DFT results

Ta₅AlSiC₃ in #160 by AM05 (remark: doubtful: it includes the strain energy of another functional's geometry) => formation energy -0.6 eV per atom
Sr₂ZrRuO₆ in #87 by LAK (remark: doubtful: it includes the strain energy of another functional's geometry) => formation energy -2.9 eV per atom
WVO₄ in #65 by revTPSS (remark: doubtful: it includes the strain energy of another functional's geometry) => formation energy -2.1 eV per atom
LiAgPbN₂ in #115 by PET-OMat-S (machine-learned potential) => formation energy 0.6 eV per atom
In₂GaN₃ in #8 by PET-OMAD-S (machine-learned potential) => formation energy -0.2 eV per atom
WMoP₂I₂ in #187 by DFT (PBE) (remark: doubtful: it includes the strain energy of another functional's geometry) => formation energy 0.3 eV per atom
MnSTe in P-6m2 by vdW-DF-C09 (remark: doubtful: it includes the strain energy of another functional's geometry) => formation energy -0.3 eV per atom
Ti₄Co₇Si₆ in #229 by AM05 (remark: doubtful: it includes the strain energy of another functional's geometry) => formation energy -0.8 eV per atom
CSi₁₁ in #156 by MACE-MPA-0 (machine-learned potential) => formation energy 0.2 eV per atom
MgZn5O6 in P3m1 by PBE+D3(BJ) => formation energy -1.6 eV per atom
Sn₄S₇Te in #160 by DFT (PBEsol) => formation energy -0.4 eV per atom
Cs₂CoSiO₄ in #36 by PBE+U => formation energy -2.3 eV per atom
CuZn in #166 by DFT (PBEsol) => formation energy -0.1 eV per atom [expt.: CuZn (Pm-3m): formation enthalpy = -23.9 kJ/mol]
CoCuAl in #156 by PET-OMat-S (machine-learned potential) => formation energy 0.0 eV per atom
NdCo₄P₁₂ in #204 by DFT (PBE) => formation energy -0.6 eV per atom
GeGaSbSe₄ in #119 by MACE-MPA-0 (machine-learned potential) => formation energy -0.2 eV per atom
HfWN₂ in #164 by DFT (PBEsol) => formation energy -0.9 eV per atom
Sn₂CdSeTe₂ in #11 by DFT (PBE) => formation energy -0.3 eV per atom
InSc₄N₅ in #87 by DFT (r2SCAN) => formation energy -1.7 eV per atom
WMn in #123 by DFT (PBE) (remark: doubtful: it includes the strain energy of another functional's geometry) => formation energy 0.1 eV per atom
β-cobalt monoaluminide by DFT (r2SCAN) => formation energy -0.6 eV per atom [expt.: formation enthalpy = -26.4 kcal/mol (CsCl type)]
Rb₃BiSbCl₉ in #156 by PET-MAD-S 1.6 (machine-learned potential) => formation energy -1.6 eV per atom
EuPdZn₂In₂ in #63 by PBE+U => formation energy -0.4 eV per atom
antimony(III) selenide in #58 by PBE+D3 => formation energy -0.2 eV per atom [expt.: Sb2Se3 (Pnma): formation enthalpy = -127.9 kJ/mol (powder, 298.15 K, direct-synthesis block calorimetry)]